PbO, two-dimensional (2D) nanosheet by WC → lowest ω_opt(Γ) (< 0 if imaginary) 80.06 cm^-1
zinc blende GaP by GGA-PBE (remark: doubtful) → electron effective mass 0.10 m0 [experiment: electron mass = 0.35 m_e (zincblende)]
monoclinic GeSi2N4 in P21/m, biaxially strained by -1.5% in the (001) plane by PET-OMat-S (machine-learned potential) → strain energy per atom 6.372 meV/atom, direction-averaged in-plane stress σip (positive for tension) -6.215 GPa
trigonal Hf3TaNb2C6 in P-3m1 by PET-MAD-S 1.6 (machine-learned potential) → GH 173.2 GPa, polycrystalline Young's modulus (Hill) 421.8 GPa, C11 475.5 GPa, C12 120.1 GPa, C13 155.4 GPa, C33 428.2 GPa
monoclinic Ge2SnN4 in P21/m by GGA-PBE → mean distance between the tin site and the 4 closest atoms 2.031 Å
tetragonal Sr3HfZr2O9 in P4/mmm by SevenNet-l3i5 (machine-learned potential) (remark: without LO-TO splitting) → maximum zone-center phonon frequency (no LO-TO splitting) 749 cm^-1
monoclinic Ge5Si7 in Cm, (001) plane strained biaxially by +1%, remaining dimensions unchanged by HSE06@PBE → theoretical lowest direct band-gap energy E_dir 1.242 eV
orthorhombic ordered AuCl0.5Br0.5 in Amm2 by PET-OMAD-S (machine-learned potential) → volume 20.8 Å³ per atom
hexagonal NbCo6Ge6 in P6/mmm by GGA-PBEsol → volume 12.6 Å³ per atom
2H-WSSe by HSE06@PBE → theoretical lowest direct band-gap energy E_dir 2.262 eV [experiment: WSSe (alloy, P63/mmc): optical gap = 1.77 eV (1 layer, micro-photoluminescence peak)]
monoclinic YIn5N6 in C2/m by GGA-PBE → mean distance between the indium site and the 6 closest atoms 2.367 Å
tetragonal PbGe4 in I-4m2, (001) plane strained biaxially by +3.6%, remaining dimensions unchanged by r²SCAN → density of states within about 0.2 eV of the Fermi energy 0.107 states/eV per atom
ZrTi2Mo2N5 in C2/m, -3% biaxial strain in the (001) plane by GGA-PBE → maximum first-shell bond length around molybdenum 2.338 Å, εzz (z normal to the (001) plane) 2.277 %
dhcp Pd in P63/mmc, +1% biaxial strain in the (0001) plane by GGA-PBE (remark: without LO-TO splitting) → maximum zone-center phonon frequency (no LO-TO splitting) 211 cm^-1
hexagonal ZrCl3 in P63/mcm, under uniaxial strain of -0.75% in the [1-100] direction by PBE+D3(BJ) → strain energy per atom 0.188 meV/atom, applied uniaxial stress (σ > 0 for tension) -0.169 GPa
tetragonal Ba2AlNbO6 in P4/mmm by r2SCAN+D3(BJ)-ATM → theoretical VBM–CBM gap 0.70 eV
Ba3TaTi2O9 in P4/mmm, +2% uniaxial strain along [110], other dimensions held by GGA-PBE (remark: doubtful) → net spin moment 0.04 μB per atom
orthorhombic Ag3Zn3Ge2 in Pmm2, (001) plane strained biaxially by +2.4%, remaining dimensions unchanged by r²SCAN → mean NN distance 2.806 Å, shortest center-to-vertex distance in the Zn coordination polyhedron 2.788 Å, maximum first-shell bond length around zinc 3.010 Å
PtSeTe, two-dimensional (2D) nanosheet, under an in-plane biaxial strain of +1% by PBE+D3(BJ) → density of states within about 0.2 eV of the Fermi energy 0.308 states/eV per atom, strain energy per atom 2.278 meV/atom, average in-plane stress (tensile positive) 2.480 N/m
trigonal Ge4SnC3 in P3m1, biaxially strained by +1% in the (0001) plane by rev-vdW-DF2 → density of states within about 0.2 eV of the Fermi energy 0.216 states/eV per atom
monoclinic PdNi3Si4 in Pm, biaxially strained by +0.75% in the (001) plane by GGA-PBEsol → density of states within about 0.2 eV of the Fermi energy 0.258 states/eV per atom, strain energy per atom 1.217 meV/atom, direction-averaged in-plane stress σip (positive for tension) 2.208 GPa
orthorhombic ordered Sn0.25Si0.75O2 in Cmmm by GGA-PBE → volume 9.1 Å³ per atom
FeRu in Pm-3m, +1% biaxial strain in the (001) plane by RPBE → density of states within about 0.4 eV of the Fermi energy 0.950 states/eV per atom, largest on-site spin moment 2.590 Bohr magnetons
rutile SnO2 in P42/mnm by GGA-PBE → lowest ω_opt(Γ) (< 0 if imaginary) 111.9 cm^-1